Computed values

| formula | space group | system | functional | remark | result | experiment |
|---|---|---|---|---|---|---|
| CdInAlO₄ | R3m | 5 GPa | PBE | - | volume 12.3 Å³/atom | - |
| Mn2As | P4/nmm | +2.4% uniaxial strain along [110] | PBEsol | - | volume 13.3 Å³/atom | unstrained Mn2As (P4/nmm): volume 14.86 Å³/atom (diffraction) |
| A15 V3As | Pm-3n | +1.5% biaxial strain in the (110) plane | PBE | - | lowest optical phonon at the zone centre (negative if imaginary) 138.7 cm⁻¹ | - |
| SiP | C2/m | using the GeP cell parameters | LDA | doubtful: the gap is so narrow that the bands may be crossed or inverted | calculated band gap 0.10 eV | unstrained SiP (Cmc21): band gap 1.71 eV |
| Fe2TeO6 | P42/mnm | - | r2SCAN | - | magnetic moment 0.00 μB/atom | - |
| Fe4TiGeO8 | I-4m2 | - | PBE+U | - | largest spin moment on one atom 3.730 μB | - |
| SnSiC₂ | P3m1 | - | PET-OMAD-S (machine-learned potential) | without LO-TO splitting | highest zone-center phonon 827 cm-1 | - |
| Ta₂MoTiSi₄ | Pmm2 | - | r2SCAN | - | density 8.364 g/cm³; mean distance to the nearest neighbour 2.590 Å; lattice constant a 2.994 Å; lattice constant b 7.905 Å; lattice constant c 5.184 Å; mean distance from the Mo site to its 6 nearest neighbours 2.564 Å | - |
| Cu₂AlGaS₄ | I4̄ | biaxially strained by -1% in the (001) plane | PBE+D3 | - | electron effective mass 0.18 m_e | - |
| ZrSiS | P4/nmm | -0.8% biaxial strain in the (110) plane | PBEsol | - | calculated band gap 0.00 eV | unstrained ZrSiS (tetragonal layered, P4/nmm): band gap 0 eV (metallic, no gap) |
| BiFeAl2O6 | R3 | - | PET-OMat-S (machine-learned potential) | not the ground state | volume 10.6 Å³/atom | - |
| 3R-MoS₂ | R3m | (0001) in-plane biaxial strain of +1.5%, no out-of-plane cell relaxation | LDA | - | energy relative to the unstrained cell 7.143 meV/atom; mean in-plane stress, positive in tension 4.394 GPa | - |
| Eu3GeO5 | R3m | - | PBE+U | - | formation energy -2.90 eV/atom | - |
| CoPdSbAs | Pmm2 | - | WC | - | calculated band gap 0.00 eV | - |
| cubic ZrO₂ | - | - | BLYP | - | electron effective mass 0.88 m_e | - |
| Sr₂ZrTiO₆ | Amm2 | Amm2 starting geometry | PBE | - | bulk modulus 123 GPa | - |
| SnSiO4 | F-43m | - | MACE-MPA-0 (machine-learned potential) | without LO-TO splitting | highest zone-center phonon 1032 cm-1 | - |
| TiSi₂C₃ | P3m1 | - | PBE | doubtful | electron effective mass 1.07 m_e | - |
| GaTaO₄ | Cmc2₁ | - | SevenNet-l3i5 (machine-learned potential) | - | lowest optical phonon at the zone centre (negative if imaginary) 39.08 cm⁻¹ | - |
| MgZnGa₄N₄F₄ | F4̄3m | - | SevenNet-0 (machine-learned potential) | - | lowest optical phonon at the zone centre (negative if imaginary) 40.85 cm⁻¹ | - |
| YNi₂Si₂ | I4/mmm | - | vdW-DF-cx | - | calculated band gap 0.00 eV | - |
| Li2PdIn | F-43m | - | PBEsol | - | density 6.216 g/cm³; mean distance to the nearest neighbour 2.732 Å; lattice constant a 6.310 Å; mean distance from the Pd site to its 8 nearest neighbours 2.732 Å | - |
| GaSb | P6₃mc | using the InSb cell parameters | PET-OMat-S (machine-learned potential) | - | elastic constant C44 19.38 GPa; Poisson's ratio (Hill average) 0.063; longitudinal speed of sound in a polycrystal 3.248 km/s; transverse speed of sound in a polycrystal 2.219 km/s; elastic Debye temperature 217.0 K | unstrained GaSb (F-43m): longitudinal speed of sound 4.3 km/s, transverse speed of sound 2.52 km/s, Debye temperature 265 K; unstrained GaSb (sphalerite, F-43m): Poisson's ratio 0.3 |
| rock-salt CdS | Fm-3m | - | MACE-MPA-0 (machine-learned potential) | - | volume 20.9 Å³/atom | CdS (F-43m): volume 24.81 Å³/atom (diffraction) |